According to DFT (r2SCAN), Bi substituting for Pb (site 2 of 5) in Pb₅Sn₂Se₂Te₅ in Cm (1 in every 15 substituted) has a substitution energy E_sub of 1.32 eV.
According to hybrid DFT (HSE06), the (010) surface of AgCuSnTe3 in P21/m (4.3 Å film) has a theoretical bandgap of 0.42 eV.
According to SevenNet-0 (machine-learned potential), GeTiSe3 in R-3 (remark: doubtful: it includes the strain energy of another functional's geometry) has a ΔEf of -0.71 eV per atom.
At the rev-vdW-DF2 level, tungsten telluride (WTe₂) in Pnma shows a theoretical bandgap of 0.00 eV. Experiment gives WTe2 (1T', 6-layer polytype) a band gap of 0.06 eV (quantum spin Hall monolayer on bilayer graphene/6H-SiC, ARPES).
According to r2SCAN+SOC, a (010) slab of potassium tin hydride (KSnH) in P2₁/m (11.4 Å thick) has an electron affinity of 2.60 eV.
At the DFT (r2SCAN) level, intermetallic Sr₃Mg₂Al₄ in C2/m shows a mean density of states in a window of roughly ±0.2 eV centred on EF of 0.515 states/eV per atom.
According to DFT (PBEsol), γ-MnSe (remark: not the ground state) has a highest spin moment of any atom of 4.239 Bohr magnetons.
According to N12, a (001) slab of calcium silver gallium nitride (Ca₂AgGaN) in P2₁/m (14.7 Å thick) has an E_vac − EF of 2.33 eV.
At the r2SCAN+D3(BJ)-ATM level, a (11-20) slab of cadmium sulfide (CdS) in R3m (4.1 Å thick) shows a VBM depth below vacuum of 6.30 eV. In the lab, CdS (P63mc) shows an ionisation energy of 7.26 eV (photoemission).
At the DFT (r2SCAN) level, an ultrathin sheet of PtSSe in P-3m1 (number of layers: 4) shows a theoretical direct band gap of 0.867 eV.
At the HSEsol level, the (110) surface of Y3Ru2Zn in P4/mmm (4.8 Å film) (remark: doubtful) shows a mean density of states in a window of roughly ±0.2 eV centred on EF of 0.604 states/eV per atom.
According to hybrid DFT (HSE06), a (100) slab of Cu₂SiS₃ in Cmc2₁ (16.2 Å thick) has a theoretical direct band gap of 2.996 eV. In the lab, bulk Cu2SiS3 (Cc) shows a band gap of 2.56 eV (powder).
At the DFT (PBEsol) level, a (010) slab of yttrium aluminum chloride (Y₄AlCl₅) in C2/m (5.6 Å thick) shows a surface energy σ of 0.71 J/m².
According to DFT-LDA, a (11-20) slab of intermetallic Co₂PdNi in P-6m2 (7.7 Å thick) has an E_vac − EF of 4.91 eV.
At the MN12-SX level, wurtz-stannite MgCu₂SiSe₄ shows a theoretical width of the largest electronic gap close to EF of 2.214 eV and a theoretical occupied-unoccupied gap of 2.214 eV.
At the DFT (PBEsol) level, the (010) surface of SiC in Amm2 (12.6 Å film) (remark: doubtful) shows an E_vac − EF of 4.35 eV. As measured, SiC (phase not stated) has a work function of 4.4 eV.